Compound & Space group & System & lab value & Method & Remark & Result \\
\hline
Au$_{4}$PbSnP$_{4}$ & No. 38 & - & - & PBE & - & V/N 21 Å³/atom \\
HfCoNi$_{2}$Si$_{4}$ & No. 6 & +0.8% axial strain in the [100] direction & - & PBE & - & a 5.055 Å; unit-cell parameter b 3.425 Å; c-axis length 6.611 Å; D$_{calc}$ 7.029 g cm⁻³; ⟨d$_{NN}$⟩ 2.352 Å; shortest Hf–neighbor distance in the first coordination shell 2.728 Å \\
ZrTiO4 & P-4m2 & at 20 GPa & - & TPSS & doubtful & average electron effective mass 0.96 m_0 \\
ZnS & No. 156 & -3.6% (0001) biaxial strain & unstrained ZnS (zincblende, F-43m): band gap 3.7 eV (300 K) & r2SCAN & - & calculated minimum direct band gap 2.718 eV \\
RuCuAl$_{4}$ & No. 97 & +1% axial strain in the [110] direction & - & PBE & - & near-Fermi-level density of states (DOS, window half-width ≈ 0.2 eV) 0.512 states/eV per atom; strain energy per atom 0.689 meV atom⁻¹; axial stress under uniaxial loading (tensile positive) 1.490 GPa \\
Pt$_{3}$Se$_{4}$Te$_{2}$ & No. 156 & - & - & LDA (VWN) & - & near-Fermi-level density of states (DOS, window half-width ≈ 0.2 eV) 0.348 states/eV per atom \\
CsCl-type CsH & - & - & - & revPBE & - & average electron effective mass 0.40 m_0 \\
NiMn & No. 166 & +1.5% (0001) biaxial strain & - & PBE & - & near-Fermi-level density of states (DOS, window half-width ≈ 0.2 eV) 1.637 states/eV per atom; average band velocity magnitude at E$_{F}$ 2.804 10⁵ m/s \\
HfSSe & P3m1 & +3.6% shear strain between [11-20] and [1-100] & - & HSE06 & - & calculated band-gap energy 0.7 eV \\
CuRu$_{3}$Al$_{2}$ & No. 164 & - & - & PBE+SOC & - & near-Fermi-level density of states (DOS, window half-width ≈ 0.2 eV) 1.121 states/eV per atom \\
Hf2Zr3Ga & P-6m2 & - & - & LDA & - & near-Fermi-level density of states (DOS, window half-width ≈ 0.2 eV) 0.890 states/eV per atom \\
GaAlBN3 & P3m1 & at 2.5 GPa & - & mBJ & - & average electron effective mass 0.45 m_0 \\
Ni$_{4}$AuCuSn$_{2}$ & No. 166 & -3.6% (10-10) biaxial strain & - & BLYP & - & V/N 15 Å³/atom \\
In$_{5}$PAs$_{2}$Sb$_{2}$ & No. 160 & +1.5% (0001) biaxial strain & - & PBE & - & calculated band-gap energy 0.0 eV \\
Mn$_{2}$P & No. 189 & spin polarisation off & Mn2P (P-62m): volume 12.26 Å³/atom (diffraction) & PBE & - & V/N 11 Å³/atom \\
fluorite-type LaH$_{2}$ & - & - & volume 15.00 Å³/atom (diffraction) & PBE & - & V/N 15 Å³/atom \\
NiTe & - & sheet, +1.2% biaxial strain in its plane & - & RPBE & - & calculated band-gap energy 0.0 eV \\
Li$_{8}$S$_{3}$O & No. 221 & - & - & PBE0@PBE & - & calculated band-gap energy 4.7 eV \\
Ca$_{4}$P$_{2}$O & No. 139 & +0.75% (110) biaxial strain & - & PET-OMAD-S (machine-learned potential) & - & strain energy per atom 1.001 meV atom⁻¹; average in-plane stress (σ$_{xx}$ + σ$_{yy}$)/2 (tensile > 0) 0.989 GPa \\
CsPbIClBr & No. 47 & sheared by +4.5% between the [010] and [100] axes & - & PBE & - & harmonic mean of the directional hole effective masses 0.185 m_0; strain energy per atom 1.730 meV atom⁻¹; shear stress τ 0.277 GPa \\
MoSTe & No. 160 & 2 GPa & - & PET-OMAD-S+D3(BJ) (machine-learned potential) & without LO-TO splitting & top zone-centre optical mode 416 cm⁻¹ \\
Hf$_{3}$TiO$_{8}$ & No. 65 & - & - & PBE & doubtful: it includes the strain energy of another functional's geometry & formation enthalpy -3.3 eV per atom \\
Chevrel-phase NaMo$_{6}$Se$_{8}$ & - & 8 GPa & NaMo6Se8 (R-3) at ambient pressure: volume 20.66 Å³/atom (300 K, diffraction) & PBEsol & - & V/N 18 Å³/atom \\
pyrite-type ZnSe$_{2}$ & - & -1% axial strain in the [110] direction & - & PBEsol & - & D$_{calc}$ 6.122 g cm⁻³; ⟨d$_{NN}$⟩ 2.455 Å; shortest Zn–neighbor distance in the first coordination shell 2.606 Å; maximum distance from Zn to its first-shell neighbors 2.635 Å; average lateral strain 0.297 % \\